Simulation summary

According to LAK, LaAuSb2 (P4/nmm) has a lattice constant a of 4.538 Å and a c-axis length of 10.897 Å. Measurements on it find a = 4.434, c = 10.472 Å (tetragonal ZrCuSi2 type, powder XRD).
At the r²SCAN+rVV10 level, pyrite-type manganese ditelluride shows a lattice constant a of 6.898 Å. Measurements on it find a = 6.954 Å (pyrite).
At the HSE06+D3 level, monoclinic lanthanum orthovanadate shows a formation energy per atom of -3.1 eV/atom.
According to revPBE+D3, cementite-type Pd<sub>3</sub>Si has a formation energy per atom of -0.7 eV/atom. As measured, it has a formation enthalpy of -253 kJ/mol (298 K).
According to revPBE, intermetallic YCu<sub>2</sub> (Imma, #74) has an elastic modulus C<sub>33</sub> of 112 GPa, an elastic modulus C<sub>44</sub> of 14.8 GPa and an elastic modulus C<sub>66</sub> of 15.6 GPa.
According to MACE-MPA-0 (a learned potential that was trained on PBE), at its own relaxed structure and not DFT's, cubic sodium monosulfide has a formation energy per atom of -1.1 eV/atom. Measurements on it find a formation enthalpy of -372 kJ/mol (cubic, 298 K).
At the AM05 level, bcc elemental lithium shows a lattice constant a of 3.453 Å. Measurements on it find a = 3.5 Å (bcc, 298 K).
At the revPBE level, AlTi<sub>2</sub>N MAX phase shows a longitudinal acoustic velocity (v<sub>L</sub>) of 8.48 km s⁻¹, a transverse sound velocity v<sub>t</sub> of 5.22 km s⁻¹ and a characteristic Debye temperature Θ of 721 K. Measurements on it find a longitudinal speed of sound of 8553 m/s (211 MAX phase), a transverse speed of sound of 5.328 km/s (polycrystal, resonant ultrasound spectroscopy) and a Debye temperature of 761 K (211 MAX phase, calorimetric).
At the r²SCAN0 level, O'3-sodium nickel dioxide (C2/m, #12) shows a theoretical band gap of 3.4 eV.
According to r²SCANh, cubic RbBH4 (F-43m) has a lattice constant a of 6.931 Å.
At the revPBE level, Ta3N5 (Cmcm) shows a formation energy per atom of -0.9 eV/atom. Experiment gives it a formation enthalpy of -849.8 kJ/mol (powder, high-temperature oxide melt drop solution calorimetry).
According to DFT (r2SCAN), LaSbS2Br2 (P21/c) has a formation energy per atom of -1.5 eV/atom.
At the r²SCAN+rVV10 level, ZnEu<sub>2</sub>Ge<sub>2</sub>OS<sub>6</sub> (P-42<sub>1</sub>m, #113) shows a net magnetic moment μ of 1.2 μ_B/atom.
According to DFT-PBE, Sn<sub>2</sub>ZnSr<sub>2</sub>OS<sub>6</sub> (P-42<sub>1</sub>m, #113) has a theoretical direct band gap of 1.92 eV. When it is measured, the band gap is 3.52 eV (tetragonal).
According to r²SCANh, phenakite (beryllium orthosilicate) has an optical dielectric constant of 2.69.
According to DFT-PBE, SrBi2Nb2O9 (Cmc21) has a formation energy per atom of -2.3 eV/atom.
At the optB86b-vdW level, Cs2MgGe3Se8 (P212121) shows a lattice constant a of 7.675 Å, a b of 12.530 Å and a c-axis length of 17.911 Å. In experiments on it, a = 7.663, b = 12.724, c = 17.772 Å (293 K, diffraction, on the paper's own axes).
At the HSEsol level, Ba<sub>6</sub>Al<sub>4</sub>B<sub>14</sub>O<sub>33</sub> (P-1, #2) shows a volume per atom of 12 A^3/atom. In the lab, it shows a volume of 12.44 Å³/atom (290 K, diffraction).
At the optB88-vdW level, rubidium iron molybdate (P-3m1, #164) shows a formation energy per atom of -2.1 eV/atom.
At the r²SCANh level, lead(II) chromate (P2<sub>1</sub>/c, #14) shows a shear modulus (isotropic average) of 21.7 GPa, a Young's modulus of a randomly oriented polycrystal of 56.5 GPa, a Poisson's ratio of a randomly oriented polycrystal of 0.300, an elastic modulus C<sub>11</sub> of 109 GPa, an elastic modulus C<sub>12</sub> of 20.2 GPa and an elastic modulus C<sub>13</sub> of 29.5 GPa.
At the HISS level, MoCeO<sub>4</sub>Cl (Pc, #7) (r2SCAN+U relaxed structure) shows a theoretical band gap of 3.9 eV.
At the DFT-PBEsol level, PbAg<sub>7</sub>P<sub>3</sub>S<sub>12</sub> (P2<sub>1</sub>/c, #14) shows a volume per atom of 21 A^3/atom. Experiment gives it a volume of 21.37 Å³/atom (293 K, diffraction).
At the HSEsol level, szomolnokite (FeSO<sub>4</sub>·H<sub>2</sub>O) shows an elastic modulus C<sub>33</sub> of 71.4 GPa, an elastic modulus C<sub>44</sub> of 26.3 GPa and an elastic modulus C<sub>66</sub> of 31.4 GPa.
According to DD-r²SCANH with spin-orbit coupling, Y3Sc2Al3O12 (Ia-3d) (on the r2SCAN structure) has a theoretical band gap of 7.4 eV. Experimentally, it has a band gap of 6.0 eV (garnet, 298 K).